DFT results

tetragonal PbSn4Se5 (I4/mmm, No. 139), (100) facet, 4.2 Å thick film | LDA | calculated E_g: 1.0 eV
orthorhombic GdLuO3 (Pnma, No. 62) | HSE06 | calculated E_g: 5.8 eV
orthorhombic ZrGeTe4 (Cmc21, No. 36) | LDA | calculated E_g: 0.4 eV; vs lab value: band gap = 0.5 eV (photoresponse onset)
ε-tantalum nitride (P-62m, No. 189), (10-10) facet, 15.1 Å thick film | PBE | calculated E_g: 0.0 eV; vs lab value: bulk TaN (ε, hexagonal, P-62m): band gap = 0 eV (a metal, no gap)
rhombohedral TiCrC2 (R-3m, No. 166), (11-20) facet, 4.4 Å thick film | RPBE (remark: doubtful) | calculated E_g: 0.0 eV
germania, thin (101)-oriented layer, ~7 Å thick, outermost O replaced by S | PBE0@PBE | calculated E_g: 2.6 eV
orthorhombic InSn (Cmme, No. 67), (010) facet, 4.6 Å thick film | PBE | calculated E_g: 0.0 eV; vs lab value: bulk InSn (phase not stated): band gap = 0 eV (a metal, no gap)
rock salt yttrium antimonide, (110) facet, 6.5 Å thick film | rev-vdW-DF2 | calculated E_g: 0.0 eV